Q: What does r²SCAN give for palmierite-type Ba₃Nb₂O₈ (No. 166) (+0.5% biaxial strain parallel to (0001))?
A: The ε_⊥ (normal to the (0001) plane) is -0.336 %.

Task: estimate the r²SCAN result for Ti3Mo (I4/mmm) (remark: doubtful: the average over energy may be far from the value at the Fermi level itself, and can even change the other way).
Answer: density of electronic states g(E) within roughly 0.2 eV on either side of the Fermi level 1.331 states/eV per atom

Q: What does HSEsol give for cubic Ba2 O6 Se1 Zn1 (No. 225) (remark: doubtful)?
A: The reciprocal of the direction-averaged inverse hole effective mass is 1.409 mₑ.

Task: estimate the SevenNet-l3i5 (machine-learned potential) result for cubic Cd1 Mo1 O6 Sr2 (No. 225).
Answer: lowest Γ-point phonon frequency excluding acoustic modes (imaginary reported as negative) -186.8 cm^-1

Q: What does PET-OMAD-S (machine-learned potential) give for monoclinic C3 Ti2 Zr2 (No. 12)?
A: The G_H is 126.2 GPa, the isotropic Young's modulus in the Voigt–Reuss–Hill (VRH) scheme is 301.9 GPa, the Poisson's ratio ν_H in the Hill approximation is 0.197, the v_L (polycrystal) is 7.671 km/s, the polycrystalline shear wave velocity is 4.713 km/s and the Debye temperature from elastic constants is 656.5 K.

Task: estimate the WC result for trigonal Cs2 I6 Li1 Mn1 (No. 164).
Answer: enthalpy of formation -1.48 eV per atom

Q: What does PET-OMAD-S+D3(BJ) (machine-learned potential) give for CF₄ phase II (under 8 GPa)?
A: The atomic volume is 9.3 Å³/atom.
In the lab, CF4 (C2/c) at ambient pressure shows a volume of 13.28 Å³/atom (diffraction).

Q: What does GAM give for tetragonal Cd1 Ge1 S2 (No. 123)?
A: The density of electronic states g(E) within roughly 0.2 eV on either side of the Fermi level is 0.040 states/eV per atom, the G_H is 33.18 GPa, the isotropic Young's modulus in the Voigt–Reuss–Hill (VRH) scheme is 83.07 GPa, the elastic tensor component C11 is 101.3 GPa, the elastic tensor component C12 is 34.14 GPa and the elastic tensor component C13 is 32.36 GPa.

Task: estimate the MACE-MPA-0 (machine-learned potential) result for tetragonal Ag1 Co6 Ni1 (No. 123).
Answer: lowest Γ-point phonon frequency excluding acoustic modes (imaginary reported as negative) 95.02 cm^-1

Q: What does revM06 give for chalcopyrite CdSiAs₂ (No. 122) (-1.5% biaxial strain parallel to (100))?
A: The theoretical E_g (direct) is 2.883 eV.
Measurements on unstrained CdSiAs2 (chalcopyrite, I-42d) find a band gap of 1.55 eV.

Q: What does r²SCAN give for AgAlSiO4 (I-4) (remark: without LO-TO splitting)?
A: The highest Γ-point phonon frequency is 985 cm^-1.

Q: What does r²SCAN give for monoclinic Al2 B1 In1 P4 (No. 8)?
A: The density is 3.258 g/cm^3, the mean distance to the closest neighbouring atom is 2.208 Å, the lattice constant a is 14.12 Å, the b is 3.766 Å, the c-axis lattice parameter is 6.552 Å and the lattice parameter β (conventional cell) is 117.4 degrees.

Task: estimate the r²SCAN result for tetragonal V8 W1 (No. 139).
Answer: density of electronic states g(E) within roughly 0.2 eV on either side of the Fermi level 1.459 states/eV per atom, G_H 45.40 GPa, isotropic Young's modulus in the Voigt–Reuss–Hill (VRH) scheme 126.9 GPa, elastic tensor component C11 308.9 GPa, elastic tensor component C12 160.7 GPa and elastic tensor component C13 150.3 GPa

Task: estimate the r²SCAN result for tetragonal P1 Pt5 Sn1 (No. 123).
Answer: atomic volume 15.9 Å³/atom

Q: What does r²SCAN give for tetragonal Ba1 Li2 O4 Si1 (No. 121)?
A: The atomic volume is 12.3 Å³/atom.
In the lab, Ba1 Li2 O4 Si1 (P63cm) shows a volume of 12.55 Å³/atom (298 K, diffraction).

Q: What does HSE06 give for monoclinic Ag1 Cu3 (No. 12) (+2.4% (001) biaxial strain, out-of-plane dimension fixed)?
A: The theoretical VBM–CBM gap is 0.00 eV.